DFT results

Q: What does DFT (LDA) give for tetragonal Ba₂HfVO₆ (P4/mmm, #123)?
A: The net spin moment is 0.1 μB per atom.

Q: What does PBE+D3 give for AuSbS2 (C2/m) (at 0.5 GPa)?
A: The density of states at the Fermi level is 0.226 states/eV per atom and the average band velocity magnitude at E_F is 8.431 10⁵ m/s.

Q: What does DFT-PBE give for Nb4C3 (R-3m) (remark: doubtful: it includes the strain energy of another functional's geometry)?
A: The E_f is -0.6 eV per atom.

Q: What does DFT-PBE give for monoclinic Ta₃NbN₄O₄ (Cm, #8) ((100) in-plane biaxial strain of -1%)?
A: The hole effective mass m_h* harmonically averaged over directions is 1.176 m_e, the E(ε) − E(0) is 2.930 meV atom⁻¹ and the mean in-plane stress (negative in compression) is -3.260 GPa.

Task: estimate the PBE+D3 result for hexagonal La₂Si₃O₉ (P6₃/m, #176).
Answer: E_f -3.1 eV per atom

Q: What does DFT-PBEsol give for In4PAs3 (Pm) (remark: doubtful)?
A: The arithmetic mean of the Voigt and Reuss shear moduli is 25.38 GPa, the VRH-averaged elastic modulus E is 66.43 GPa, the polycrystalline Poisson's ratio ν (Hill average) is 0.309, the empirical Vickers hardness estimate is 3.832 GPa, the speed of sound (longitudinal, polycrystalline) is 4.124 km/s and the aggregate shear-wave velocity V_S is 2.169 km/s.

Q: What does PBE0@PBE give for trigonal LaYO₃ (P3̄m1, #164) ((0001) in-plane biaxial strain of +1.5%)?
A: The calculated lowest direct band-gap energy E_dir is 6.401 eV.

Q: What does HSE06@PBE give for trigonal Ga₂AlP₂As (P3m1, #156) ((0001) in-plane biaxial strain of -1.2%)?
A: The calculated lowest direct band-gap energy E_dir is 2.132 eV.

Task: estimate the DFT-PBE result for orthorhombic Ag₄AuCuSn₂ (Amm2, #38).
Answer: mean density of states in a window of roughly ±0.2 eV centred on E_F 0.268 states/eV per atom

Task: estimate the PET-OMat-S (machine-learned potential) result for monoclinic Pt₂PdNiSi₄ (Pm, #6) (pressure: 12 GPa).
Answer: atomic volume 14 Å3/atom

Q: What does DFT (LDA) give for orthorhombic IrCo₅ (Amm2, #38)?
A: The net spin moment is 1.4 μB per atom.

Q: What does Stillinger-Weber (force field) give for trigonal Hg₂Zn₂S₃Se (P3m1, #156)?
A: The elastic stiffness constant C44 is 21.76 GPa, the polycrystalline Poisson's ratio ν (Hill average) is 0.355, the speed of sound (longitudinal, polycrystalline) is 4.189 km/s, the aggregate shear-wave velocity V_S is 1.987 km/s and the Debye temperature derived from elastic moduli is 234.4 K.

Task: estimate the DFT-PBEsol result for TaMoW2 (F-43m) (remark: without LO-TO splitting).
Answer: maximum zone-center phonon frequency (no LO-TO splitting) 232 cm-1

Q: What does DFT-PBE give for Li2AuNbO4 (P-6m2) (remark: doubtful: it includes the strain energy of another functional's geometry)?
A: The E_f is -1.5 eV per atom.

Q: What does DFT-PBEsol give for HfZrO4 (C2/m)?
A: The density is 6.570 g/cm^3, the mean nearest-neighbor separation is 2.058 angstrom, the unit-cell parameter a is 11.31 angstrom, the b-axis lattice constant is 3.991 angstrom, the length of lattice vector c is 7.983 angstrom and the angle β between the conventional lattice vectors a and c is 110.6 °.

Task: estimate the PBE+D3(BJ) result for WMoS3Se (P3m1) (+2% biaxial strain in the (0001) plane).
Answer: atomic volume 19 Å3/atom

Q: What does DFT (LDA) give for Sc2Ge2Te5 (P-3m1) (+3% uniaxial strain along [1-100]) (remark: doubtful: it includes the strain energy of another functional's geometry)?
A: The E(ε) − E(0) is 12.62 meV atom⁻¹.

Task: estimate the PET-OMat-S (machine-learned potential) result for rutile (TiO₂).
Answer: atomic volume 11 Å3/atom
Measurements on it find a volume of 10.39 Å³/atom (300 K, diffraction).

Task: estimate the PET-OMat-S (machine-learned potential) result for hexagonal InGa₃N₄ (P6₃mc, #186).
Answer: atomic volume 13 Å3/atom

Task: estimate the SevenNet-0 (machine-learned potential) result for FeNbTe4 (Pm) (remark: doubtful: it includes the strain energy of another functional's geometry).
Answer: E_f -0.3 eV per atom

Q: What does MACE-MPA-0 (machine-learned potential) give for zeta′-Au₅Sn (uniaxial strain ε = -1% along [112̄0])?
A: The atomic volume is 19 Å3/atom.
As measured, unstrained Au5Sn (R32) has a volume of 17.88 Å³/atom (diffraction).

Q: What does DFT (r2SCAN) give for AlGaB2N4 (Amm2) (+2% uniaxial strain along [001], other dimensions held)?
A: The m_e* is 0.48 m_e.

Task: estimate the DFT (r2SCAN) result for tetragonal Ba₂InGaO₄F₂ (I4/mmm, #139).
Answer: calculated lowest direct band-gap energy E_dir 1.842 eV

Q: What does DFT-PBEsol give for monoclinic KLa₂TaO₆ (P2₁/c, #14)?
A: The density is 6.416 g/cm^3, the mean nearest-neighbor separation is 2.118 angstrom, the unit-cell parameter a is 5.737 angstrom, the b-axis lattice constant is 6.235 angstrom, the length of lattice vector c is 10.22 angstrom and the angle β between the conventional lattice vectors a and c is 122.8 °.